{"formula": "MoPt₂Au₂", "sg": "P3̄m1", "xc": "rev-vdW-DF2", "volume [Å³/atom]": 16.3}
{"formula": "RbNaLiH₃", "sg": "Imm2", "xc": "PBEsol", "volume [Å³/atom]": 15.6}
{"formula": "Nb4MoWC2N4", "sg": "Cm", "xc": "PBEsol", "volume [Å³/atom]": 10.6}
{"formula": "Nb₂CN", "sg": "Pmmn", "xc": "r²SCAN+SOC", "volume [Å³/atom]": 11.0}
{"formula": "Mg₂Al₂S₃Te₂", "sg": "P3̄m1", "case": "at 4.5 GPa", "xc": "HSE06+D3", "volume [Å³/atom]": 21.7}
{"formula": "γ′-trinickel aluminide", "xc": "PET-OMat-S (machine-learned potential)", "volume [Å³/atom]": 11.2}
{"formula": "CoAsS", "sg": "Pmn21", "xc": "PET-OMat-S (machine-learned potential)", "volume [Å³/atom]": 15.0, "measured": "CoAsS (Pca21): volume 14.49 Å³/atom (diffraction)"}
{"formula": "Al₂Te₅", "sg": "I4/m", "xc": "r²SCAN+D4", "volume [Å³/atom]": 32.1}